Simulation summary

compound, symmetry, system, theory, remark, result, experiment
Cs2HgSe, Fm-3m, -, GW (G₀W₀@LDA), -, computed band gap E_g 2.57 eV, -
TaMn3B4O12, R32, -, PBE+U, -, lattice parameter along the a axis 9.553 Å; cell length c 7.970 Å, -
cubic perovskite BaZrO3, -, "pressure 8 GPa, input symmetry Amm2 (No. 38)", GGA-PBEsol, -, density 6.524 g cm⁻³; average nearest-neighbor distance 2.235 Å; closest interatomic contact involving zirconium 2.064 Å, "BaZrO3 (cubic, Pm-3m) at ambient pressure: density = 6.26 g/cm³ (theoretical (X-ray) density)"
HfWTi2O8, C222, +1% isotropic strain within the (001) plane, revPBE, -, magnetic moment per atom 0.15 μ_B/atom, -
beta-Sn3N4, P63/m, -, RPBE, -, computed direct band gap 0.199 eV, "Sn3N4 (γ, spinel, Fd-3m): band gap = 1.55 eV"
CsMgCrF6, Imma, -, r²SCAN, -, maximum site-projected spin moment 2.870 Bohr magnetons, -
Pb2ZnSTe2, P3m1, -, MACE-MPA-0+D3(BJ) (machine-learned potential), -, E_form -0.25 eV per atom, -
WN, P6_3/mmc, -, LDA, -, DOS within ~0.2 eV of E_F 0.385 states/eV per atom; ⟨v_F⟩ 8.329 10⁵ m/s; arithmetic mean of the Voigt and Reuss shear moduli 268.5 GPa; Hill-averaged Young's modulus 667.2 GPa; energy relative to the WC-type phase -113.9 meV per atom, WN (phase not stated): Young's modulus = 390 GPa (single crystal)
Si2CGe, Pmm2, -, rev-vdW-DF2, -, volume per atom 15.8 A^3/atom, -
CrB-type CaSi, Cmcm, -, GGA-PBEsol, -, E_form -0.58 eV per atom, "formation enthalpy = -99.21 kJ/mol (powder, 298 K, Knudsen effusion mass spectrometry and microbalance)"
Ni2Pd2Si3Ge, Pm, -, GGA-PBE, -, density 7.171 g cm⁻³; average nearest-neighbor distance 2.375 Å; lattice parameter along the a axis 5.468 Å; unit cell dimension b 3.447 Å; cell length c 5.984 Å; interaxial angle β in the conventional cell 90.08 degrees, -
PbCd2S3, Cmmm, -, WC, -, softest optical mode frequency at q = 0 (negative if unstable) -108.0 1/cm, -
MoS2, -, "sheet, biaxial in-plane strain ε = +2%", GGA-PBEsol, -, "strain energy per atom 11.21 meV per atom; average in-plane stress σ_2D (+ tensile, − compressive) 3.212 N/m", -
Al3As2Sb, P3m1, -, GGA-PBEsol, -, transverse elastic wave velocity in the polycrystal 2.932 km s⁻¹; Debye temperature (elastic) 332.8 K, -
Ga3Al2As5, Imm2, -, PBE+D3+SOC, -, CBM effective mass 0.07 m0, -
YAlAs2, P4/mmm, -, GGA-PBEsol, -, bulk modulus B 78 GPa, -
AlZrN2, P-3m1, -, GGA-PBEsol, -, DOS within ~0.2 eV of E_F 0.239 states/eV per atom; ⟨v_F⟩ 7.092 10⁵ m/s, -
TaCoAl2, Fmmm, -0.8% uniaxial deformation along [010], GGA-PBEsol, -, maximum distance from Al to its first-shell neighbors 2.756 Å; average lateral strain 0.219 %, -
WSeTe, -, "sheet, biaxial in-plane strain ε = +1.6%", HSE06@PBE, doubtful, VBM depth below vacuum 5.50 eV, -
CsKMgSe2, P-4m2, -, GGA-PBEsol, -, bulk modulus B 25 GPa, -
LiPt2, Fd-3m, -, GGA-PBEsol, doubtful, DOS within ~0.2 eV of E_F 0.399 states/eV per atom, -
CdZnTe2, P-4m2, -, GGA-PBE, -, volume per atom 32.8 A^3/atom, -
cubic ReO3, Pm-3m, "+2% strain along [001], no Poisson relaxation", MACE-MPA-0 (machine-learned potential), -, softest optical mode frequency at q = 0 (negative if unstable) 147.8 1/cm, -
Ge2Sb2SeTe4, Cm, "+1.6% biaxial strain in the (001) plane, other dimensions held", MACE-MPA-0 (machine-learned potential), -, strain energy per atom 3.448 meV per atom; half-trace of the in-plane stress tensor (compression negative) 1.047 GPa, -
MgMnTe2, P3m1, -, GGA-PBEsol, not the ground state; without LO-TO splitting, highest-frequency Γ mode without LO–TO splitting 248 1/cm, -
Ge5Si3, P3m1, -, LDA, -, softest optical mode frequency at q = 0 (negative if unstable) 56.88 1/cm, -
Ni4GeSi3, R3, -0.5% isotropic strain within the (0001) plane, LDA, -, DOS within ~0.2 eV of E_F 0.326 states/eV per atom; strain energy per atom 0.472 meV per atom; half-trace of the in-plane stress tensor (compression negative) -1.350 GPa, -
CdNiCl4, C2/m, -, PBE0, -, magnetic moment per atom 0.33 μ_B/atom, -
Heusler MnAu2Al, -, -, PET-OMat-S (machine-learned potential), -, E_form -0.28 eV per atom, -
PdFe3, Fm-3m, -, GGA-PBE, doubtful: it includes the strain energy of another functional's geometry, E_form 0.10 eV per atom, -
TiSiC2, Cm, -2.4% biaxial strain in the (001) plane, GGA-PBE, -, maximum distance from C to its first-shell neighbors 2.060 Å; (001) out-of-plane strain 1.893 %, -
ZnI2O6, P2_1, "ε_biax = +1.5% in the (001) plane, all other strains zero", r²SCAN, -, average nearest-neighbor distance 1.846 Å; d_min(O–first shell) 1.819 Å; maximum distance from O to its first-shell neighbors 2.084 Å, -